LiCuAl₁₀O₁₆ (#10), substitutional Zn on the Al site (site 4 of 5), 1 in 10
functional: DFT-PBEsol
lattice constant a: 5.663 Å
unit-cell edge length b: 5.683 Å
c: 7.984 Å
average bond length at the dopant site (4 nearest neighbors): 1.937 Å
relative change in volume per atom: 1.135 %

Ni2SbPS6 (P31m)
functional: rev-vdW-DF2
lattice constant a: 5.935 Å
c: 6.230 Å

PdAs2, (001) film, about 9 Å thick
functional: DFT-PBEsol
lattice constant a: 5.998 Å
unit-cell edge length b: 5.998 Å
mean nearest-neighbour (NN) spacing: 2.438 Å
vertical distance between the top and bottom atoms: 7.023 Å

zinc-blende gallium(III) phosphide
functional: DFT-PBEsol
lattice constant a: 5.439 Å
measured: a = 5.45 Å (zincblende, table headed low temperature)

2H β-gallium(II) selenide, substitutional Si on the Ga site, 1 in 16
functional: PBE+D3(BJ)
lattice constant a: 3.778 Å
c: 15.87 Å
average bond length at the dopant site (4 nearest neighbors): 2.392 Å
relative change in volume per atom: -0.671 %

TaWN₂ (#25)
functional: DFT-PBE
lattice constant a: 2.893 Å
unit-cell edge length b: 2.917 Å
c: 5.045 Å
crystallographic density Dx: 15.32 g/cc
mean nearest-neighbour (NN) spacing: 2.217 Å
mean nearest-neighbour (NN) distance of nitrogen for a coordination number of 6: 2.219 Å

Zr2Sn2S5Se3 (Cm), P substituting for S (site 2 of 3), 1 in 10
functional: DFT (r2SCAN)
lattice constant a: 13.05 Å
unit-cell edge length b: 7.481 Å
c: 7.402 Å
average bond length at the dopant site (3 nearest neighbors): 2.593 Å
relative change in volume per atom: -0.626 %

In₂AlGaO₆ (#146)
functional: DFT-PBEsol
lattice constant a: 5.209 Å
c: 13.59 Å
crystallographic density Dx: 6.588 g/cc
mean nearest-neighbour (NN) spacing: 1.958 Å
mean nearest-neighbour (NN) distance of indium for a coordination number of 6: 2.189 Å

Mn₅O₈ (#12), substitutional Mo on the Mn site (site 1 of 3), 1 in 10
functional: DFT-PBE
lattice constant a: 9.833 Å
unit-cell edge length b: 5.734 Å
c: 5.307 Å
average bond length at the dopant site (5 nearest neighbors): 1.905 Å
relative change in volume per atom: 9.667 %

Ti₈CN₃ (#65)
functional: DFT-PBEsol
lattice constant a: 6.958 Å
unit-cell edge length b: 6.961 Å
c: 6.062 Å

B2NP (R3m)
functional: DFT-PBEsol
lattice constant a: 2.893 Å
c: 14.42 Å

Ca₂SeTe (#160)
functional: DFT (r2SCAN)
lattice constant a: 4.804 Å
c: 23.84 Å
crystallographic density Dx: 2.998 g/cc
mean nearest-neighbour (NN) spacing: 2.903 Å
shortest nearest-neighbor distance: 2.846 Å

Bi₃Te₂Se (#156), substitutional S on the Se site (3-fold site), 25% S
functional: PBE+D3(BJ)
lattice constant a: 4.342 Å
c: 23.28 Å
average bond length at the dopant site (3 nearest neighbors): 2.822 Å
relative change in volume per atom: -0.628 %

Fe₂Co₅ (#12)
functional: DFT-PBE
lattice constant a: 7.952 Å
unit-cell edge length b: 3.532 Å
c: 5.638 Å
crystallographic density Dx: 8.617 g/cc
mean nearest-neighbour (NN) spacing: 2.468 Å
lattice angle β of the conventional cell: 98.48 °

CsRbIn₂Te₄ (#5), substitutional As on the Te site (site 2 of 2), 1 in 16
functional: DFT-PBEsol
lattice constant a: 8.633 Å
unit-cell edge length b: 12.23 Å
c: 7.039 Å
average bond length at the dopant site (2 nearest neighbors): 2.644 Å
relative change in volume per atom: -1.791 %

HfTiC₂ (#166)
functional: DFT-PBE
lattice constant a: 3.188 Å
c: 15.54 Å
crystallographic density Dx: 9.124 g/cc
mean nearest-neighbour (NN) spacing: 2.232 Å
shortest nearest-neighbor distance: 2.214 Å

elemental silver (#12)
functional: DFT-PBE
lattice constant a: 4.116 Å
unit-cell edge length b: 4.174 Å
c: 2.909 Å
crystallographic density Dx: 10.05 g/cc
mean nearest-neighbour (NN) spacing: 2.909 Å
lattice angle β of the conventional cell: 134.5 °
measured: Ag (phase not stated): density = 10600 kg/m³ (100 K)

NbW₂MoSe₈ (#25), substitutional Cl on the Se site (site 1 of 4), 1 in 16
functional: r2SCAN+D3(BJ)
lattice constant a: 3.330 Å
unit-cell edge length b: 12.71 Å
c: 5.769 Å
average bond length at the dopant site (3 nearest neighbors): 2.489 Å
relative change in volume per atom: -2.106 %

ScAl3N4 (P3m1)
functional: DFT (r2SCAN)
lattice constant a: 3.195 Å
c: 10.28 Å
crystallographic density Dx: 3.322 g/cc
mean nearest-neighbour (NN) spacing: 1.912 Å
shortest nearest-neighbor distance: 1.882 Å

magnesia (#136), substitutional Ga on the Mg site, 1 in 16
functional: DFT (LDA)
lattice constant a: 5.471 Å
c: 3.245 Å
average bond length at the dopant site (4 nearest neighbors): 1.889 Å
relative change in volume per atom: 0.965 %

Hf5C2N3 (C2/m)
functional: DFT-PBE
lattice constant a: 5.623 Å
unit-cell edge length b: 3.244 Å
c: 13.33 Å

Th2S3-type titanium sesquioxide
functional: DFT-PBE
lattice constant a: 7.876 Å
unit-cell edge length b: 2.850 Å
c: 8.196 Å
crystallographic density Dx: 5.189 g/cc
mean nearest-neighbour (NN) spacing: 2.052 Å
shortest nearest-neighbor distance: 1.999 Å
measured: a = 7.824, b = 2.85, c = 8.121 Å (powder, synchrotron X-ray diffraction, on the paper's own axes); Ti2O3 (R-3c): density = 4.486 g/cm³ (298 K)

La₂Co₂AlAs (#99)
functional: DFT-PBE
lattice constant a: 4.214 Å
c: 7.114 Å

YSc₂AlN₄ (#12), under +1% of biaxial strain in the (100) plane ({0001} on the underlying hexagonal axes)
functional: DFT-PBE
lattice constant a: 10.58 Å
unit-cell edge length b: 3.231 Å
c: 5.647 Å